1. 1T-VBr₂: r²SCAN+U largest atomic moment 2.59 μB, magnetisation 0.00 T, lead of parallel spins over the best other order -13 meV per magnetic atom
2. LiMoF4 (P2/c): r²SCAN+U largest atomic moment 1.68 μB, magnetisation 0.00 T
3. FeAlO₃ (R32): r²SCAN+U largest atomic moment 3.94 μB, magnetisation 0.00 T, lead of parallel spins over the best other order -232.4 meV per magnetic atom [observed: FeAlO3 (orthorhombic, Pna21): saturation moment per atom 0.08 μB (powder, approximate, spontaneous magnetization per Fe)]
4. Sr₂CoReO₆ (P2₁/c): r²SCAN largest atomic moment 2.42 μB, magnetisation 0.00 T, lead of parallel spins over the best other order -43 meV per magnetic atom
5. Ca₂Mn₃Sb₂O₁₂ (R-3): r²SCAN (remark: the magnetic order is undecided) largest atomic moment 4.12 μB, magnetisation 0.00 T, lead of parallel spins over the best other order -1 meV per magnetic atom
6. WF3 (Fd-3m): r²SCAN+U largest atomic moment 1.52 μB, magnetisation 0.00 T, lead of parallel spins over the best other order -20 meV per magnetic atom
7. GdAg₂ (Imma): r²SCAN+rVV10 largest atomic moment 7.27 μB, magnetisation 1.37 T, size of the spin polarisation at Fermi level 9 %, lead of parallel spins over the best other order 5 meV per magnetic atom
8. KTl₂MoF₆ (Fm-3m): r²SCAN (remark: the magnetic order is undecided) largest atomic moment 1.69 μB, magnetisation 0.19 T, lead of parallel spins over the best other order 0.0 meV per magnetic atom
9. U₂W₃Si₄ (P2₁/c): GGA-PBE largest atomic moment 1.52 μB, magnetisation 0.28 T, size of the spin polarisation at Fermi level 33 %, lead of parallel spins over the best other order 4 meV per magnetic atom
10. CsMn₂AsS (P4/mmm): r²SCAN+rVV10 largest atomic moment 3.93 μB, magnetisation 0.00 T, lead of parallel spins over the best other order -463 meV per magnetic atom
11. FeAsO4 (I41md): r²SCAN+rVV10 largest atomic moment 3.81 μB, magnetisation 0.00 T, lead of parallel spins over the best other order -144 meV per magnetic atom [observed: FeAsO4 (P21/c): ordered moment 4.01 μB (for Fe, 4.2 K, time-of-flight neutron powder diffraction)]
12. PaAl₂ (Fd-3m): r²SCAN largest atomic moment 0.82 μB, magnetisation 0.00 T, size of the spin polarisation at Fermi level 0.0 %, lead of parallel spins over the best other order -5 meV per magnetic atom
13. Mg₂MnO₃ (P-3m1): r²SCAN+U largest atomic moment 4.25 μB, magnetisation 0.00 T, lead of parallel spins over the best other order -46.4 meV per magnetic atom
14. Ti2CrB6 (P6/mmm): r²SCAN largest atomic moment 2.00 μB, magnetisation 0.32 T, size of the spin polarisation at Fermi level 33 %, lead of parallel spins over the best other order 89 meV per magnetic atom
15. Li₇CuFe₂O₁₀ (C2/m): r²SCAN+U (remark: the magnetic order is undecided) largest atomic moment 2.55 μB, magnetisation 0.14 T, lead of parallel spins over the best other order -6 meV per magnetic atom
16. LiMn₂VO₆ (R3): r²SCAN+U largest atomic moment 2.92 μB, magnetisation 0.99 T, lead of parallel spins over the best other order 33 meV per magnetic atom
17. RuVO₂F₆ (Pc): r²SCAN+U largest atomic moment 1.22 μB, magnetisation 0.00 T, lead of parallel spins over the best other order -287.5 meV per magnetic atom
18. Mn₂Cl₃ (F-43m): r²SCAN largest atomic moment 4.21 μB, magnetisation 0.00 T, lead of parallel spins over the best other order -92.3 meV per magnetic atom
19. CsMnVO4 (P63): r²SCAN+U largest atomic moment 3.97 μB, magnetisation 0.00 T, lead of parallel spins over the best other order -6 meV per magnetic atom
20. SrCo₂H₆ (Fd-3m): r²SCAN largest atomic moment 0.89 μB, magnetisation 0.32 T, size of the spin polarisation at Fermi level 100 %, lead of parallel spins over the best other order 45 meV per magnetic atom
21. YFe₅ (P6/mmm): GGA-PBE largest atomic moment 2.10 μB, magnetisation 1.31 T, size of the spin polarisation at Fermi level 17 %, lead of parallel spins over the best other order 63 meV per magnetic atom
22. Ra₃Ni₃O₈ (P-3m1): r²SCAN+U largest atomic moment 1.87 μB, magnetisation 0.32 T, size of the spin polarisation at Fermi level 100 %, lead of parallel spins over the best other order -83.3 meV per magnetic atom
23. KRuO₃ (R-3m): r²SCAN largest atomic moment 1.37 μB, magnetisation 0.00 T, lead of parallel spins over the best other order -188 meV per magnetic atom
24. AgFeOBr2 (P21/c): r²SCAN+U+rVV10 largest atomic moment 3.68 μB, magnetisation 0.00 T, lead of parallel spins over the best other order -176 meV per magnetic atom